How well do first-principles methods describe C2H30MgO18S2 (R-3)?

### Volume
| source | value | notes |
|---|---|---|
| r2SCAN+rVV10 | 9.32 Å³/atom | calculated |
| lab | 9.89 Å³/atom | diffraction |